Computed values

Compound	Symmetry	Case	Theory	Remark	Result	observed
MoAs2	Cmc2_1	biaxially strained by -2% in the (001) plane	r²SCAN	-	volume 17 Å³/atom	unstrained MoAs2 (C2): volume 16.77 Å³/atom (diffraction)
CuHg2InS4	Cm	biaxially strained by -2.4% in the (100) plane	vdW-DF-C09	-	volume 22 Å³/atom	-
cubic perovskite KTaO3	-	biaxially strained by +1% in the (110) plane	HSE06	-	volume 13 Å³/atom	unstrained KTaO3 (Pm-3m): volume 12.69 Å³/atom (298 K, diffraction)
MgInMnCl6	P312	-	HSE06	doubtful: it includes the strain energy of another functional's geometry	formation energy -1.5 eV/atom	-
AuIn3Sb2Te2	P-4m2	-	r²SCAN	-	elastic constant C44 24.58 GPa; Poisson's ratio (Hill average) 0.320; longitudinal speed of sound in a polycrystal 3.335 km/s; transverse speed of sound in a polycrystal 1.716 km/s; elastic Debye temperature 176.0 K	-
HfTi2VO8	C222	biaxially strained by +0.8% in the (100) plane	HSE06	-	theoretical band gap 2.5 eV	-
rhombohedral LaGaO3	-	at a pressure of 3 GPa	HSE06+BSE	-	refractive index at 589 nm with excitons 2.171	-
Ta2Nb3Au	Cmmm	-	r2SCAN+rVV10	-	formation energy 0.0 eV/atom	-
AlSeCl	Pmmn	at a pressure of 1 GPa	TASK	-	theoretical band gap 2.6 eV	-
NiTa2O6	Cmmm	-	PBEsol+SOC	not the ground state; doubtful: it includes the strain energy of another functional's geometry	energy relative to the P42/mnm order 47.51 meV/atom	-
Mg2Au5P2	P4/mmm	-	r²SCAN	-	density 11.37 g/cm³	-
V5Ir	Cmmm	-	GGA-PBEsol	-	density of states within about 0.2 eV of the Fermi level 0.775 states/eV per atom	-
tetragonal CaTiO3 perovskite	-	+2.25% shear deformation between [100] and [001]	HSE06+BSE	-	binding energy of the lowest direct exciton 0.490 eV; refractive index at 589 nm with excitons 2.475	unstrained CaTiO3 (perovskite, Pnma): refractive index 2.38 (at 589 nm, mean index)
EuMgSb	I4/mmm	-	GGA-PBEsol	-	volume 27 Å³/atom	-
TaPd	R-3m	-	r²SCAN	-	bulk modulus 206 GPa	-
SbSeCl	Pm	-	LDA	doubtful: it includes the strain energy of another functional's geometry	energy relative to the P21/m order 151.9 meV/atom	-
In7AlP8	Amm2	-	PET-MAD-S 1.6 (machine-learned potential)	-	lowest optical phonon at the zone centre (negative if imaginary) 53.98 cm⁻¹	-
Ca2SeF2	P-3m1	keeping the Ca2SF2 lattice	r²SCAN	-	elastic constant C33 158.4 GPa; elastic constant C44 55.18 GPa; Poisson's ratio (Hill average) 0.281; longitudinal speed of sound in a polycrystal 6.187 km/s; transverse speed of sound in a polycrystal 3.417 km/s; elastic Debye temperature 438.6 K	-
Ni3Pd3Ga2	Pmmm	-	r²SCAN	-	longitudinal speed of sound in a polycrystal 5.191 km/s; transverse speed of sound in a polycrystal 2.574 km/s; elastic Debye temperature 366.2 K	-
CaIn2SiO6	Cc	biaxially strained by -2.4% in the (001) plane	GGA-PBEsol	-	mean electron effective mass 0.34 m_e	-
Mg2Zn3SeSTe3	C222_1	-	PET-OMAD-S+D3(BJ) (machine-learned potential)	-	formation energy -0.6 eV/atom	-
Fe4CoPt3	P4/mmm	keeping the Fe4CoNi3 lattice	HSE06	-	density of states within about 0.2 eV of the Fermi level 0.347 states/eV per atom; spin polarisation near the Fermi level -40.67 %; largest spin moment on one atom 3.318 μB	-
In3Al2PSb4	C2	biaxially strained by -3% in the (001) plane	GGA-PBEsol	doubtful: two programs disagree under PBEsol	mean electron effective mass 0.05 m_e	-
GaBNP	C2/m	-	rev-vdW-DF2	-	volume 14 Å³/atom	-